rSCAN predicts that C4Ir4SrY (F222, No. 22) (remark: doubtful: it includes the strain energy of another functional's geometry) has an E_f of 0.1 eV atom⁻¹.
PBE+D3(BJ) gives TaPt4S10 (C2/m) an E_f of -0.5 eV atom⁻¹.
PET-OMat-S (machine-learned potential) gives GaH9Y2 (P-3m1, No. 164) an E_f of -0.1 eV atom⁻¹.
GGA-PBE predicts that CaO2SSn (P4/mmm, No. 123) has an E_f of -1.5 eV atom⁻¹.
WC gives BaPbH4 (P-6m2) (remark: doubtful: it includes the strain energy of another functional's geometry) an E_f of -0.1 eV atom⁻¹.
PBE+U gives Gd2PdGa12 (P4/nbm) an E_f of -0.4 eV atom⁻¹.
PBEsol+D3 predicts that orthorhombic perovskite F3MgNa has an E_f of -3.4 eV atom⁻¹. Experiment gives it a formation enthalpy of -1702 kJ/mol (powder, 298 K, precipitation calorimetry).
GGA-PBE predicts that Ba2Mn2OSb2 (P63/mmc, No. 194) (remark: not the ground state; doubtful: it includes the strain energy of another functional's geometry) has an E_f of -1.0 eV atom⁻¹.
SevenNet-l3i5 (machine-learned potential) predicts that AsBr2NaSn2 (P-6m2, No. 187) has an E_f of -0.7 eV atom⁻¹.
r²SCAN gives Ba3O9SnZr2 (P4/mmm, No. 123) (remark: doubtful: it includes the strain energy of another functional's geometry) an E_f of -3.3 eV atom⁻¹.
r2SCAN+rVV10 gives GeTi3 (Pm-3n, No. 223) (remark: doubtful: it includes the strain energy of another functional's geometry) an E_f of -0.4 eV atom⁻¹.
GGA-PBEsol predicts that C3Ga2InTl3 (P-62m, No. 189) has an E_f of 0.8 eV atom⁻¹.
SevenNet-0 (machine-learned potential) predicts that cubic RbGeBr3 (Pm-3m) has an E_f of -1.2 eV atom⁻¹.
WC gives Al2TaTi (I4/mmm, No. 139) an E_f of -0.3 eV atom⁻¹.
DFT-LDA gives BrClLi6O2 (P4/mmm, No. 123) an E_f of -2.0 eV atom⁻¹.
MACE-MPA-0+D3(BJ) (machine-learned potential) gives GeO8Si2Zr (C2, No. 5) an E_f of -2.7 eV atom⁻¹.
GGA-PBEsol predicts that Hg2SSe (P3m1, No. 156) (remark: doubtful: it includes the strain energy of another functional's geometry) has an E_f of -0.2 eV atom⁻¹.
GGA-PBE predicts that Na2NbO6Ta (R-3, No. 148) has an E_f of -2.6 eV atom⁻¹.
DFT-LDA predicts that GeSiSn2 (Cm, No. 8) (remark: doubtful: it includes the strain energy of another functional's geometry) has an E_f of 0.1 eV atom⁻¹.
MACE-MPA-0 (machine-learned potential) gives MnVZr (Imma, No. 74) an E_f of -0.2 eV atom⁻¹.
DFT-LDA predicts that NaCl-type PSc has an E_f of -1.6 eV atom⁻¹. Measurements on it find a formation enthalpy of -343 kJ/mol (298 K, Knudsen effusion at 1767-2209 K).
DFT-LDA predicts that KScHf2O6 (I-42m) (remark: doubtful: it includes the strain energy of another functional's geometry) has an E_f of -3.4 eV atom⁻¹.
r²SCAN predicts that Hf2O8TiZr (C222, No. 21) (remark: doubtful: it includes the strain energy of another functional's geometry) has an E_f of -3.6 eV atom⁻¹.
GGA-PBEsol gives Au3Pd3Sn2 (R-3m, No. 166) (remark: doubtful: it includes the strain energy of another functional's geometry) an E_f of -0.2 eV atom⁻¹.
SevenNet-l3i5 (machine-learned potential) gives As2Ba2O5 (P21/c, No. 14) an E_f of -2.1 eV atom⁻¹.
MACE-MPA-0 (machine-learned potential) predicts that Al3Cu (R-3m, No. 166) has an E_f of -0.1 eV atom⁻¹.
PBEsol+D3(BJ) gives AlAs2Ga (Cm, No. 8) (Cm chemical order, 56% hetero-pairs) (remark: doubtful: it includes the strain energy of another functional's geometry) an E_f of -0.3 eV atom⁻¹.
revPBE gives AuB3P3 (Pm, No. 6) (remark: doubtful: it includes the strain energy of another functional's geometry) an E_f of 0.2 eV atom⁻¹.
GGA-PBEsol gives Al6CuIr (P-6m2, No. 187) an E_f of -0.3 eV atom⁻¹.
PBE+D3(BJ) predicts that AlBNSb (R3m) has an E_f of -0.2 eV atom⁻¹.
GGA-PBEsol gives InNTi2 MAX phase an E_f of -1.2 eV atom⁻¹.
PBE+U predicts that B4Li6NiO10 (P-1, No. 2) has an E_f of -2.6 eV atom⁻¹.